BaGaAl (P4/nmm, tetragonal), (100)-oriented surface, t_film = 11.1 Å | rSCAN (remark: doubtful: it includes the strain energy of another functional's geometry) | E_surf 0.71 J m-2
ZrSn4S2Se8 (P1, triclinic), neutral Se vacancy (V(Se)) (site 2 of 8), cell size N_atoms = 30 | r2SCAN+D3(BJ) | average outward breathing displacement of the defect's nearest neighbours 0.141 Å | largest atomic shift in the host crystal 0.493 Å
BeZnGe2N4 (I-4, tetragonal), Pb atom occupying a Ge lattice site (Pb(Ge)) (site 2 of 2), site fraction 1/10 | MACE-MPA-0 (machine-learned potential) | energy of substitution 2.88 eV
Ag2HgSnSe2Te2 (C2), Cd substituting for Ag, 1 in 8 | DFT-LDA (remark: doubtful: it includes the strain energy of another functional's geometry) | energy of substitution -0.53 eV
TaMoSi2C4 (P3m1, trigonal) | GGA-PBEsol | K0 222 GPa
Sr2Sn2SeS3 (Cm, monoclinic) | r²SCAN | me* 0.16 m₀
Au2Cu8Si (C2/m, monoclinic), (100)-oriented surface, t_film = 19.0 Å | HSE (remark: doubtful) | average DOS within approximately ±0.2 eV of the Fermi level 0.243 states/eV per atom
TiSnS3Se (Cm, monoclinic), sheet, 1 layer thick | r2SCAN+D3(BJ) | average nearest-neighbor distance ⟨dNN⟩ 2.493 Å | vertical height h between the lowest and highest atoms 3.023 Å | a-axis lattice constant 3.574 Å | cell parameter along the b axis 6.315 Å
Cd3ZnSn2O8 (Pm), neutral Sn vacancy (site 2 of 2), 28-atom cell | DD-r2SCANH | net spin magnetization integrated over the cell 4 Bohr magnetons | highest spin magnetic moment among all atomic sites 0.764 Bohr magnetons
Ti2RhC (R-3m, rhombohedral), (11-20)-oriented surface, t_film = 5.9 Å | AM05 (remark: doubtful: it includes the strain energy of another functional's geometry) | E_surf 2.64 J m-2
BaAuGe2 (Cmcm), (100) surface, 11.8 Å film | r²SCAN | average nearest-neighbor distance ⟨dNN⟩ 2.787 Å | height difference between the highest and lowest nuclei in the film 9.978 Å | shortest nearest-neighbor distance 2.557 Å
W2TiMoTe8 (P3m1, trigonal), neutral W vacancy (V(W)) (site 2 of 2), 36-atom supercell, referenced to the pure elements | HSE (remark: doubtful: it includes the strain energy of another functional's geometry) | E_f 3.78 eV
Sc4C2SbP (P-6m2, hexagonal), neutral Sb self-interstitial (Sb(i)), cell size N_atoms = 32 | r²SCAN | average DOS within approximately ±0.4 eV of the Fermi level 0.199 states/eV per atom
FeCoGaSi (F-43m), neutral Ga vacancy, 32-atom cell | r²SCAN | average DOS within approximately ±0.4 eV of the Fermi level 0.279 states/eV per atom
YIrGa (Pnma), (001) surface, 3.8 Å film | DFT-LDA | calculated bandgap 0.00 eV
211 MAX phase Nb2AlC, Cr atom occupying a Nb lattice site (Cr(Nb)), site fraction 1/16 | r²SCAN | a-axis lattice constant 3.095 Å | cell parameter along the c axis 13.84 Å | average distance from the impurity site to the 3 nearest atoms 2.037 Å | change in cell volume per atom -1.386 %
Zr3Pt3ZnGa2 (Amm2, orthorhombic) | PET-MAD-S 1.6 (machine-learned potential) | shear modulus (VRH average) 58.36 GPa | E_Hill 155.9 GPa | maximum zone-centre phonon frequency ω_max of the modelled cell 228.5 cm⁻¹ | Poisson's ratio from the Hill-averaged bulk and shear moduli 0.336 | speed of sound (longitudinal, polycrystalline) 4.588 km/s | polycrystalline transverse sound velocity 2.283 km/s
Fe2CoNi3 (Cmmm, orthorhombic), (010)-oriented surface, t_film = 15.7 Å | GGA-PBEsol | E_surf 2.70 J m-2
Ba8Bi5Se (I-4, tetragonal), neutral Ba self-interstitial (Ba(i)), cell size N_atoms = 28 | HLE17 | average DOS within approximately ±0.4 eV of the Fermi level 0.021 states/eV per atom
NiZn2Al6 (P31m) | HSE | average DOS within approximately ±0.4 eV of the Fermi level 0.243 states/eV per atom
NdSc3O8 (Cm) | SevenNet-0 (machine-learned potential) | atomic volume 11.9 Å³/atom
zinc diphosphide (Pna21, orthorhombic), (100)-oriented surface, t_film = 9.2 Å | HISS | calculated smallest direct gap 2.684 eV [measured: bulk ZnP2 (P43212): smallest direct gap = 2.46 eV (at an unstated temperature)]
Y2Rh2Au (P4/mbm, tetragonal), (101)-oriented surface, t_film = 10.1 Å | HSE | average DOS within approximately ±0.2 eV of the Fermi level 0.338 states/eV per atom
BaLa2Se3 (P-3m1, trigonal) | r2SCAN+rVV10 | formation enthalpy -2.30 eV per atom